Simulation summary

Within r2SCAN+SOC, Ga3WHf2 (R-3m) is found to have a V/N of 17.0 A^3/atom.
Within PET-OMat-S (machine-learned potential), In4AuIrSr2 (Amm2) is found to have a V/N of 25.6 A^3/atom.
Within SevenNet-l3i5 (machine-learned potential), Cr2Ti2C3N (R-3m) is found to have a V/N of 9.2 A^3/atom.
Within hybrid DFT (HSE06), GaScMgSe4 (P222) is found to have a V/N of 27.6 A^3/atom.
In2B2PAs3 (Cm) was studied in DFT (r2SCAN), where its V/N equals 19.7 A^3/atom.
CuBa2AsO (P21/m) was studied in r2SCAN+rVV10, where its V/N equals 24.2 A^3/atom.
trititanium aluminide (Ti3Al) (Pmmn) was studied in DFT (PBEsol), where its V/N equals 16.2 A^3/atom. Experiment gives Ti3Al (P63/mmc) a volume of 16.72 Å³/atom (300 K, diffraction).
Within MACE-MPA-0 (machine-learned potential), Li4OBr2 (Fmmm) is found to have a V/N of 15.6 A^3/atom.
Within PET-MAD-S 1.6 (machine-learned potential), PbSnPo2 (R-3m) is found to have a V/N of 35.8 A^3/atom.
Al2PtSr (R-3m) was studied in DFT (PBEsol), where its V/N equals 22.5 A^3/atom.
Within DFT (PBEsol), SnFe2Ba3O9 (P-3m1) is found to have a V/N of 12.6 A^3/atom.
palladium monoselenide (PdSe) (P63/mmc) was studied in DFT (r2SCAN), where its V/N equals 18.4 A^3/atom. Measurements on PdSe (P42/mbc) find a volume of 19.50 Å³/atom (153 K, diffraction).
Within DFT (r2SCAN), Mg2AgAlS4 (I-42m) is found to have a V/N of 22.0 A^3/atom.
Within DFT (PBEsol), Zn2Cd3MgTe5Se (Cm) is found to have a V/N of 30.9 A^3/atom.
Within DFT (r2SCAN), AlGa3As4 (P3m1) is found to have a V/N of 22.8 A^3/atom.
Within hybrid DFT (HSE06), Au2AgRbSe2 (C2/m) is found to have a V/N of 32.5 A^3/atom.